Computed values

Q: What does LDA+U give for Y2HfTiO7 (Cm) (-3% biaxial (010) strain at constant perpendicular cell length)?
A: The electron effective mass is 1.99 m₀.

Q: What does PBE give for VZr2TaSi4 (Pmmm)?
A: The V/N is 16.2 Å³/atom.

When Si0.5Ge0.5 (alloy, amorphous) is measured, the optical gap is 1.43 eV (film, hydrogenated a-Si,Ge:H, about 50 at.% Ge, magnetron sputtered, Tauc plot).
Task: estimate the GW (G0W0 from PBE) result for SiGe (I212121).
Answer: calculated bandgap 0.89 eV

Task: estimate the PBE result for Mn2Fe3Ni5 (P2/m).
Answer: electronic density of states near the Fermi level (within about 0.2 eV) 0.747 states/eV per atom, spin polarization near EF -35.34 % and maximum local spin moment 3.310 μ_B

Task: estimate the PBEsol result for Tl2Te5 (I4/m).
Answer: V/N 33.4 Å³/atom

Experimentally, InTe (P63/mmc) has a band gap of 1.8 eV (film, 2 layers, scanning tunnelling spectroscopy).
Task: estimate the LDA result for InTe (indium(II) telluride) (P63/mmc) (remark: doubtful: the gap is so narrow that the bands may be crossed or inverted).
Answer: calculated bandgap 0.11 eV

Task: estimate the PBEsol result for RuRhNiAl (F-43m) (remark: doubtful).
Answer: net spin moment 0.12 Bohr magnetons per atom

Task: estimate the MEAM (force field) result for LiMg7 (P-6m2) (-0.5% equibiaxial strain in (0001)).
Answer: elastic strain energy 0.241 meV/atom and mean in-plane stress (negative in compression) -0.343 GPa

Q: What does EAM (force field) give for Fe2PtCo (Pmmm)?
A: The V/N is 11.9 Å³/atom.

Experimentally, CuGaO2 (Pna21) has an optical gap of 1.47 eV (at an unstated temperature, by diffuse reflectance, on a powder).
Task: estimate the HSE06 result for 2H-copper(I) gallium oxide.
Answer: calculated smallest valence-to-conduction band gap at the same k-point 3.925 eV

Q: What does PBE give for a sheet of HgNiCl4?
A: The E_vac − E_VBM is 6.91 eV.

Q: What does rVV10 give for PtNi2Si6 (P-3m1)?
A: The calculated bandgap is 0.00 eV.

Task: estimate the PBEsol result for WHf2SiO8 (P3m1).
Answer: electronic density of states near the Fermi level (within about 0.4 eV) 0.376 states/eV per atom

Q: What does LDA give for MoVS3Te (P3m1)?
A: The electronic density of states near the Fermi level (within about 0.2 eV) is 0.564 states/eV per atom, the maximum local spin moment is 0.000 μ_B and the spin polarization near EF is -29.34 %.

Q: What does MACE-MPA-0 (machine-learned potential) give for CuAu-ordered GaAlAs2 (+1.5% axial strain in the [100] direction)?
A: The elastic strain energy is 1.537 meV/atom and the uniaxial stress (+ tensile, − compressive) is 1.381 GPa.

Task: estimate the LDA result for Ni2GaAl (Fm-3m).
Answer: electronic density of states near the Fermi level (within about 0.2 eV) 0.404 states/eV per atom and mean carrier speed at the Fermi energy 7.466 10⁵ m/s

Q: What does PBEsol give for Mg4ZrSnO8 (P2/m)?
A: The V/N is 11.3 Å³/atom.

In the lab, Ti3Al (P63/mmc) shows a band gap of 0 eV (metallic, no gap).
Task: estimate the HSE06 result for Ti3Al (P63/mmc).
Answer: calculated bandgap 0.00 eV

Q: What does PBE give for Re5Ni10In4Sb (R-3m)?
A: The unit-cell parameter a is 4.300 Å and the unit-cell edge length c is 52.91 Å.

Q: What does PBEsol give for HfMoO5 (Cm) (Cm configuration, 71% heteroatomic pairs) (remark: doubtful)?
A: The hole conductivity effective mass (directional harmonic mean) is 2.619 m₀.

Q: What does r2SCAN give for Ni3N4 (Fd-3m)?
A: The electronic density of states near the Fermi level (within about 0.4 eV) is 0.548 states/eV per atom.

Q: What does PBE+D3(BJ) give for TiPBr (P3m1) (-0.5% equibiaxial strain in (0001))?
A: The lowest optical phonon frequency at Γ (imaginary shown as negative) is 119.1 1/cm.

Task: estimate the PBE result for Ba2SnTiSe6 (Pmm2).
Answer: V/N 31.2 Å³/atom

In the lab, ZnS (cubic, F-43m) shows a refractive index of 2.35 (at 633 nm, bulk). In the lab, ZnS (phase not stated) shows an electronic permittivity of 5.2 (optical dielectric constant). In the lab, ZnS (wurtzite, P63mc) shows a size of the birefringence of 0.02.
Q: What does PBEsol give for 8H-zinc(II) sulfide (P63mc)?
A: The lowest optical phonon frequency at Γ (imaginary shown as negative) is 33.24 1/cm, the ⟨ε∞⟩ is 6.084, the static refractive index n(0) averaged over directions is 2.466 and the ne − no is 0.007.

Q: What does revTPSS give for WAl2 (P6222) (constrained to the WSi2 lattice)?
A: The electronic density of states near the Fermi level (within about 0.2 eV) is 0.595 states/eV per atom.

Q: What does PBE+D3(BJ) give for Pt2SSe3 (P-3m1) (P-3m1 configuration, 25% heteroatomic pairs)?
A: The E_f is -0.39 eV per atom.

Task: estimate the r2SCAN0 result for YScGaN3 (Imm2) (constrained to the YScInN3 lattice).
Answer: calculated smallest valence-to-conduction band gap at the same k-point 3.449 eV

Q: What does GLLB-SC give for spinel cadmium aluminum oxide (+1.6% uniaxial deformation along [001], cell otherwise fixed)?
A: The calculated bandgap is 4.94 eV.

Task: estimate the r2SCAN result for NbAs (I41md).
Answer: modulus of rigidity (Hill average) 94.76 GPa, isotropic Young's modulus in the Voigt–Reuss–Hill (VRH) scheme 240.0 GPa, stiffness matrix element C11 289.2 GPa, stiffness matrix element C12 143.1 GPa, stiffness matrix element C13 114.7 GPa and stiffness matrix element C33 234.6 GPa

Experimentally, unstrained AlN (P63mc) has an electronic permittivity of 4.6.
Task: estimate the PBEsol result for wurtzite aluminium nitride (+1.5% uniaxial deformation along [11-20], cell otherwise fixed).
Answer: lowest optical phonon frequency at Γ (imaginary shown as negative) 235.7 1/cm and ⟨ε∞⟩ 4.594

Task: estimate the PBEsol result for BaPbTi2O6 (P4/mmm) (constrained to the BaPbHf2O6 lattice).
Answer: avg. NN distance rNN 2.224 Å and Ti-site bond length averaged over the 6 nearest neighbours 2.066 Å

Q: What does PBEsol give for Pd2Ni2GeSi3 (Pm) (-0.75% equibiaxial strain in (001))?
A: The d_max from Ge to its first coordination shell is 2.526 Å and the perpendicular strain ε⊥ along the (001) normal is 0.893 %.